When trigonal Co₅IrNi₃ (space group P31m) is calculated with PBEsol, the lowest optical phonon at the zone centre (negative if imaginary) is 112.8 cm⁻¹.
We ran HSE03+SOC on orthorhombic Hf₂MoN₃ (space group Immm) and found that its calculated band gap is 0.00 eV.
We ran r2SCAN on BSiPN4 (space group R3) (remark: without LO-TO splitting) and found that its highest zone-center phonon frequency is 1392 cm⁻¹.
When monoclinic Rb₂HfBr₄I₂ (space group C2/m) (uniaxial [010] strain of +2.4%) is calculated with PBEsol, the static dielectric constant is 8.5.
When monoclinic Ta₂Nb₂Au (space group C2/m) is calculated with WC (remark: doubtful: it includes the strain energy of another functional's geometry), the energy of mixing from Ta4Au and Nb4Au in the I4/m structure is -0.398 meV/atom.
When β-Si₃N₄ is calculated with PBE0, the calculated band gap is 6.56 eV. In the lab, Si3N4 (amorphous) shows a band gap of 5.0 eV (298 K).
When orthorhombic Y₂PdNiAl₄ (space group Amm2) is calculated with r2SCAN, the electron-phonon coupling constant λ is 0.284 and the electrons' mean free path at 300 K is 8.315 nm.
We ran PBE0 on hexagonal GaBNAs (space group P6̄m2) (at p = 1 GPa) and found that its calculated smallest direct gap is 1.242 eV.
When Ir2Si3 (space group P63/mmc) is calculated with PBEsol, the volume is 15.1 Å³ per atom.
When trigonal TlGeGaF₆ (space group P3) (constrained to the TlSnGaF₆ lattice) is calculated with HSE06, the calculated band gap is 5.70 eV.
When AlB2-type CrB₂ (space group P6/mmm) is calculated with HSE06, the volume is 7.9 Å³ per atom. When it is measured, the volume is 7.82 Å³/atom (diffraction).
We ran r2SCAN on CsCl-type LiPd (space group Pm-3m) (+1% biaxial strain in the (111) plane) and found that its lattice constant a is 2.973 Å, its density is 7.165 g/cm³, its mean distance to the nearest neighbour is 2.545 Å, its shortest distance from Pd to its first shell of neighbours is 2.545 Å, its longest distance from Pd to its first shell of neighbours is 2.584 Å and its strain normal to the (111) plane is -0.699 %. As measured, unstrained LiPd (Pm-3m) has a = 2.986 Å (diffraction).
When tetragonal ScNbO₄ (space group I4₁/a) is calculated with PBEsol, the formation energy is -3.13 eV per atom.
We ran PET-MAD-S 1.6+D3(BJ) (machine-learned potential) on monoclinic Al₂Se₂S (space group Cm) and found that its volume is 21.6 Å³ per atom.
When cubic Li₃SeH (space group Pm3̄m) is calculated with rSCAN, the volume is 12.3 Å³ per atom.
We ran RS-DDH on AgAlSe2 (space group P-4m2) (+0.75% biaxial strain in the (001) plane) and found that its calculated band gap is 1.74 eV. Experiment gives unstrained AgAlSe2 (chalcopyrite, I-42d) a band gap of 2.55 eV.
When trigonal CdHgZn₄Te₆ (space group P3m1) is calculated with DSH+SOC, the calculated band gap is 1.25 eV.
We ran optB86b-vdW on SnAs2O6F2 (space group P-3m1) (remark: doubtful: it includes the strain energy of another functional's geometry) and found that its formation energy is -1.50 eV per atom.
When orthorhombic MgHfAg₄ (space group Cmmm) (at p = 1.5 GPa) is calculated with r2SCAN, the density of states within about 0.2 eV of the Fermi level is 0.380 states/eV per atom.
When rhombohedral K₂BaMo₂O₈ (space group R3̄m) (uniaxial [11̄00] strain of +1%) is calculated with r2SCAN (remark: without LO-TO splitting), the highest zone-center phonon frequency is 919 cm⁻¹.
We ran PBEsol on rhombohedral Zn₇Se₅Te₂ (space group R3m) and found that its lowest optical phonon at the zone centre (negative if imaginary) is 25.67 cm⁻¹, its mean lattice thermal conductivity at 300 K is 10.35 W/(m K), its lattice thermal conductivity across the c axis at 300 K is 11.00 W/(m K) and its mean lattice thermal conductivity at 300 K with a single isotope of each element is 10.74 W/(m K).
When tetragonal Ga₂AlBN₄ (space group P4̄2m) is calculated with LDA, the mean electron effective mass is 0.31 electron masses.
We ran WC on tetragonal Au₂NiIn (space group I4̄m2) (constrained to the Au₂AgIn lattice) and found that its density of states within about 0.2 eV of the Fermi level is 0.511 states/eV per atom, its mean Fermi velocity is 6.326 10⁵ m/s and its largest spin moment on one atom is 0.000 μB.
We ran r²SCAN+SOC on orthorhombic TiNbWRu (space group Pmmm) and found that its formation energy is -0.31 eV per atom.
When tetragonal ZnSnN₂ (space group I4̄2d) (constrained to the ZnTiN₂ lattice) is calculated with LDA, the calculated smallest direct gap is 0.365 eV.
When Ti2GeSi3 (space group Pmm2) is calculated with r2SCAN, the volume is 14.5 Å³ per atom.
When monoclinic Cu₂CdSnSeTe₃ (space group Cm) (uniaxial [010] strain of -3%) is calculated with AM05, the density of states within about 0.2 eV of the Fermi level is 0.069 states/eV per atom.
When tetragonal LaTaO₄ (space group I4₁/a) (biaxial ε_∥ = +3.6%, (001) plane) is calculated with HSE06, the strain normal to the (001) plane is -2.760 %.
When chalcopyrite ZnSiAs2 (space group I-42d) is calculated with HSE06, the calculated band gap is 1.77 eV. In experiments on it, the band gap is 1.7 eV (chalcopyrite, 298 K).
When orthorhombic Mg₂CdSe₃ (space group Cmc2₁) is calculated with PET-OMAD-S (machine-learned potential), the energy of mixing from CdSe and MgSe in the P63mc structure is 2.994 meV/atom.
When rhombohedral ordered AlP₀.₇₅Sb₀.₂₅ (space group R3m) is calculated with optB88-vdW, the formation energy is -0.56 eV per atom.
We ran LDA on tetragonal ScHfTaO₆ (space group P4₂nm) (remark: doubtful) and found that its mean electron effective mass is 1.40 electron masses.